Simulation summary

scheelite-type MoCaO4, +2% uniaxial strain along [001] by GGA-PBEsol => lowest optical phonon at the zone centre (negative if imaginary) 99.35 cm⁻¹, mean electronic relative permittivity 4.035, long-wavelength refractive index (mean over directions) 2.009, birefringence (extraordinary less ordinary index) 0.013; vs experiment: unstrained MoCaO4 (powellite, I41/a): refractive index 1.97 (at 589 nm, single listed index), size of the birefringence 0.011 (at 589 nm)
SiGe (Imm2), -2.4% biaxial strain in the (001) plane by r²SCAN (remark: without LO-TO splitting) => highest zone-center phonon frequency 489 cm-1; vs experiment: Si0.5Ge0.5 (diamond-type random alloy, Fd-3m): highest zone-centre phonon 490 cm⁻¹ (film, 300 K, Raman scattering)
Zn3Cd2S4Se (I-4m2, no. 119) by PBE0 (remark: without LO-TO splitting) => highest zone-center phonon frequency 320 cm-1
Au6In (P4/mmm) by SevenNet-l3i5 (machine-learned potential) => lowest optical phonon at the zone centre (negative if imaginary) 27.68 cm⁻¹
alpha-rhombohedral B, +0.75% uniaxial strain along [11-20] by HSE => calculated smallest direct gap 2.574 eV; vs experiment: B (amorphous): smallest direct gap 1.38 eV (film, from spectral dependence of imaginary permittivity, optical constants)
wurtzite-derived Mg2PN3 by r²SCAN => static dielectric constant 9.3
Cu3AlS4 (I-42m), +2.25% uniaxial strain along [001], other dimensions held by r²SCAN => calculated band gap 0.00 eV
corundum V2O3 (R-3c, no. 167), +2% biaxial strain in the (11-20) plane, other dimensions held by GGA-PBEsol => lowest optical phonon at the zone centre (negative if imaginary) 213.3 cm⁻¹
In4Al3P6Sb (Cm), +1.5% shear strain between [001] and [010] by evGW@r²SCAN => calculated band gap 2.00 eV
monoclinic Cu2GeS3 (Cc), +1% biaxial strain in the (010) plane by GGA-PBEsol => lowest optical phonon at the zone centre (negative if imaginary) 67.58 cm⁻¹
ordered Cd0.6Hg0.4S (R3m, no. 160), -3% uniaxial strain along [0001] by GGA-PBEsol => lowest optical phonon at the zone centre (negative if imaginary) 20.19 cm⁻¹
ordered Ge2.5Sn0.5N4 (R-3m, no. 166) by HSE => calculated band gap 2.69 eV
GaScAl2N4 (Cm) by GGA-PBEsol => static dielectric constant 32.3
SrBaSe2O6 (R-3, no. 148), +0.5% uniaxial strain along [1-100] by HSE => calculated band gap 5.66 eV
ordered Sn0.25Si0.25Ge0.5 (P-4m2, no. 115), -2.25% biaxial strain in the (001) plane by GGA-PBEsol => energy relative to the unstrained cell 9.386 meV/atom, mean in-plane stress, positive in tension -2.744 GPa
hexagonal close-packed Ru, +3% uniaxial strain along [0001] by HSE (remark: without LO-TO splitting) => highest zone-center phonon frequency 223 cm-1
Li4TeSeS4 (C2/m) by r²SCAN+D3(BJ) => mean electron effective mass 0.38 m_e
CsRbV2N4 (F-43m) by r²SCAN => birefringence (extraordinary less ordinary index) 0.000
Sc2CuO (R3m, no. 160), -1.5% biaxial strain in the (0001) plane by DFT-LDA => density of states within about 0.2 eV of the Fermi level 0.830 states/eV per atom, mean Fermi velocity 2.328 10⁵ m/s, energy relative to the unstrained cell 4.516 meV/atom, mean in-plane stress, positive in tension -3.344 GPa
Cu3AsS4 (P-43m, no. 215), +2% uniaxial strain along [110], other dimensions held by GGA-PBEsol (remark: without LO-TO splitting) => highest zone-center phonon frequency 321 cm-1
V3Ta2TiN6 (P3m1, no. 156) by GGA-PBEsol => volume 9.4 Å³/atom
Pt2PdAs2 (R-3m, no. 166), on the lattice of PdPt2Sb2 by r²SCAN => density of states within about 0.2 eV of the Fermi level 0.428 states/eV per atom
ZnMg2O3 (I4/mmm, no. 139), +2.4% uniaxial strain along [110], other dimensions held by PBEsol+D3(BJ) => calculated band gap 2.30 eV
TiLa2MgO6 (R-3, no. 148) by LDA+U => lowest optical phonon at the zone centre (negative if imaginary) -53.45 cm⁻¹, mean electronic relative permittivity 5.176, long-wavelength refractive index (mean over directions) 2.275, birefringence (extraordinary less ordinary index) -0.068
Cd3HgS4 (R3m) by r²SCAN (remark: without LO-TO splitting) => highest zone-center phonon frequency 294 cm-1
GaGeO3 (P-31m), -1.2% uniaxial strain along [11-20] by DD-PBE0 => calculated smallest direct gap 5.040 eV
Cu2Be2Ca3As4 (P-3m1, no. 164) by GGA-PBEsol => lowest optical phonon at the zone centre (negative if imaginary) 52.23 cm⁻¹
Y2N (P-3m1, no. 164) by WC => density of states within about 0.2 eV of the Fermi level 1.107 states/eV per atom, mean Fermi velocity 2.594 10⁵ m/s
FeS (P63/mmc) by BLYP => volume 13.2 Å³/atom; vs experiment: FeS (P-62c): volume 15.08 Å³/atom (294 K, diffraction)
ordered K0.2Na0.8Cl (R-3m, no. 166) by HSE => calculated smallest direct gap 6.355 eV
BaPd2Al (P63/mmc) by SCAN => volume 23.5 Å³/atom
Ti3W5 (P-4m2, no. 115) by EAM (force field) => bulk modulus 232 GPa